First-principles data

According to PBE, a (100) slab of orthorhombic HfNF in Pmn21 (5.0 Å thick film) has a CBM depth below vacuum of 3.67 eV.

According to rev-vdW-DF2, a 2D sheet of trigonal TiSeTe in P3m1 (1 monolayer) has a N(E) within ~0.2 eV of EF of 0.398 states/eV per atom.

At the SevenNet-l3i5 (machine-learned potential) level, monoclinic Ga3Al3AsP5 in Cm shows an E_form of -0.52 eV/atom.

At the PBEsol level, monoclinic NbW2Mo in P2/m (ε_biaxial = +1%, strain plane (001) in the ordered-cell basis) shows a unit-cell parameter a of 2.772 Å, a b-axis lattice constant of 4.544 Å and a c of 5.215 Å.

According to r2SCAN, rhombohedral TaNbVN3 in R3 has a unit-cell parameter a of 5.005 Å and a c of 8.419 Å.

According to PBE, a (11-20) slab of rhombohedral Cd2SSe in R-3m (4.0 Å thick film) has a CBM depth below vacuum of 4.30 eV.

At the PBE level, a (10-10) slab of trigonal ScInGa2O6 in P-3m1 (8.6 Å thick film) shows a CBM depth below vacuum of 4.54 eV.

According to HSEsol, HfGeO4 in Cmmm has a calculated energy gap of 3.10 eV.

At the PBE+rVV10L level, the W_{Nb} defect in tetragonal Ti2NbN3 in I4/mmm (1 in every 5 substituted) (remark: doubtful: it includes the strain energy of another functional's geometry) shows a substitution energy of 2.19 eV.

According to PBEsol, Ni2InSb in Pmn21 has a N(E) within ~0.2 eV of EF of 0.367 states/eV per atom.

At the HSEsol level, a (11-20) slab of rhombohedral GaAlNP in R3m (5.3 Å thick film) shows a CBM depth below vacuum of 4.38 eV.

According to LDA, delta-gallium monoselenide in P63mc has a mean atomic volume of 23.8 Å3/atom. In experiments on it, the volume is 24.41 Å³/atom (diffraction).

According to MACE-MPA-0 (machine-learned potential), the Ga_{Mn} defect in Cu3Au-type Ni3Mn (1 in every 8 substituted) has a substitution energy of -0.63 eV.

At the PBEsol level, hexagonal La3AgSiS7 in P63 shows an E_form of -1.66 eV/atom.

According to LAK, a neutral As-on-Ni antisite in nickeline (NiAs) in P63/mmc (32-atom cell) has a N(E) within ~0.4 eV of EF of 0.474 states/eV per atom.

At the PBE level, a (110) slab of zinc-blende scandium(III) nitride (5.1 Å thick film) (remark: doubtful: it includes the strain energy of another functional's geometry) shows a γ_surf of 1.56 J/m2.

At the revPBE+D3(BJ) level, a 2D sheet of rhombohedral indium(II) sulfide (InS) in R3m (layer count 2) shows a calculated lowest direct band-gap energy E_dir of 1.418 eV. As measured, bulk InS (orthorhombic, Pnnm) has a smallest direct gap of 2.58 eV (single crystal, 10 K, optical absorption).

At the WC level, the (001) surface of W2Mo in I4/mmm (4.7 Å film) (remark: doubtful: it includes the strain energy of another functional's geometry) shows a γ_surf of 4.60 J/m2.

According to PBE, cubic Be4SeS3 in P-43m has a highest Gamma-point phonon wavenumber of the calculated cell of 648.6 1/cm and a mixing energy relative to BeSe and BeS in the F-43m structure of 12.20 meV/atom.

According to r2SCAN, the (100) surface of δ′-Ti2N in I41/amd (6.2 Å film) has a N(E) within ~0.2 eV of EF of 0.462 states/eV per atom.

At the r2SCAN+rVV10 level, IrRh4Al5 in P4/m (remark: doubtful) shows a N(E) within ~0.4 eV of EF of 0.254 states/eV per atom.

According to r2SCAN, tetragonal Al4NAs3 in I-42m has a calculated energy gap of 1.09 eV.

At the PBEsol level, a sheet of SnSb2Te4 in R-3m (2 layers) shows an E_vac − E_VBM of 4.72 eV.

At the WC level, 2H delafossite copper aluminum dioxide (remark: doubtful: it includes the strain energy of another functional's geometry) shows an E_form of -2.12 eV/atom.